Formula; Space group; System; experiment; Theory; Remark; Highest zone-center phonon frequency [cm-1]
ordered AlSI0.5Br0.5; Cm, #8; -; -; rev-vdW-DF2; without LO-TO splitting; 474
HgPbSrO2ICl; Cm, #8; -; -; r2SCAN; without LO-TO splitting; 567
In2AgAuO4; P-6m2, #187; at 4 GPa; -; HISS; without LO-TO splitting; 723
ZrCu2Te3; C2/m, #12; at 6 GPa; -; MACE-MPA-0 (machine-learned potential); without LO-TO splitting; 216
PbWO4 (lead tungsten oxide); Cmcm, #63; -; PbWO4 (scheelite, I41/a): highest zone-centre phonon = 905 cm⁻¹ (single crystal, Raman, Ag mode); r2SCAN; without LO-TO splitting; 889
ordered Mg0.25Zn0.75ZrRh; I4mm, #107; -1.6% uniaxial deformation along [001]; -; PBEsol; without LO-TO splitting; 326
VLaNaO4; P4/nmm, #129; -2.25% uniaxial deformation along [001]; -; PBEsol; "not the ground state; without LO-TO splitting"; 895
RbCl; R3m; -; RbCl (Fm-3m): highest zone-centre phonon = 118 cm⁻¹ (film, far-infrared transmission); r2SCAN; without LO-TO splitting; 154